rock-salt ScN in Fm-3m, +1.5% uniaxial strain along [001], other dimensions held
functional: PET-MAD-S 1.6 (machine-learned potential)
lowest optical phonon at the zone centre (negative if imaginary): 318.7 cm⁻¹

hexagonal ordered AlSe₀.₂₅S₀.₇₅ in P6̄m2, hexagonal
functional: r2SCAN
remark: doubtful: it includes the strain energy of another functional's geometry
energy relative to the P3m1 order: -0.033 meV/atom

tetragonal AlGa₂Sb₃ in I4̄m2, tetragonal, -3% equibiaxial strain in (001)
functional: PBEsol
lattice constant a: 4.213 Å
lattice constant c: 18.85 Å
density: 5.279 g/cm³
mean distance to the nearest neighbour: 2.624 Å
shortest distance from Ga to its first shell of neighbours: 2.620 Å
longest distance from Ga to its first shell of neighbours: 2.623 Å

monoclinic TiHfPbCaO₆ in Pm, monoclinic, at a pressure of 6 GPa
functional: HSE06
calculated smallest direct gap: 4.268 eV

Pb3Si3C2 in P3m1
functional: MS2
density of states within about 0.2 eV of the Fermi level: 0.376 states/eV per atom

orthorhombic NaIO₂F₂ in Cmcm, orthorhombic, -1.2% equibiaxial strain in (010)
functional: PBEsol
volume: 15.2 Å³/atom
experiment: unstrained NaIO2F2 (Cmcm): volume = 15.43 Å³/atom (293 K, diffraction)

tetragonal Pt₅W₂Ta₃ in P4/mmm, tetragonal
functional: PBEsol
formation energy: -0.45 eV/atom

HfO2 in Pca21
functional: r2SCANh
calculated band gap: 5.81 eV
experiment: HfO2 (monoclinic, P21/c): band gap = 5.8 eV

monoclinic Zn₂GeSiN₄ in Pc, monoclinic, (010) biaxial strain, ε_∥ = +3%, ε_⊥ = 0
functional: revPBE+D3(BJ)
mean electron effective mass: 0.24 m_e

monoclinic NbVO₄ in P2₁/c, monoclinic, ISPIN = 1
functional: PBE
density of states within about 0.4 eV of the Fermi level: 0.753 states/eV per atom
energy relative to the ferromagnetic start: 363.9 meV per V atom

monoclinic IrTaO₄ in P2₁/c, monoclinic, at a pressure of 10 GPa
functional: MACE-MPA-0 (machine-learned potential)
volume: 10.2 Å³/atom

CdHgSe2 in P3m1, -3% biaxial strain in the (11-20) plane
functional: PBE+D3
remark: without LO-TO splitting
highest zone-center phonon frequency: 190 cm-1

orthorhombic AgAuNi₂ in Pmm2, orthorhombic, -3% uniaxial strain parallel to [100]
functional: PBEsol
lattice constant a: 2.635 Å
lattice constant b: 4.345 Å
lattice constant c: 4.776 Å
density: 12.82 g/cm³
mean distance to the nearest neighbour: 2.635 Å
shortest distance from Ag to its first shell of neighbours: 2.635 Å

tetragonal SnInCu in I4mm, tetragonal, at a pressure of 1 GPa
functional: r2SCAN
lattice constant a: 3.134 Å
lattice constant c: 12.47 Å
density: 8.056 g/cm³
mean distance to the nearest neighbour: 2.827 Å
shortest distance from Cu to its first shell of neighbours: 2.821 Å
longest distance from Cu to its first shell of neighbours: 3.134 Å

Sn3SiC4 in P-43m, +1.5% biaxial strain in the (001) plane
functional: PET-OMAD-S (machine-learned potential)
energy relative to the unstrained cell: 4.629 meV/atom
mean in-plane stress, positive in tension: 3.393 GPa

tetragonal Ta₃Si₅ in P4/mmm, tetragonal
functional: r2SCAN
volume: 14.9 Å³/atom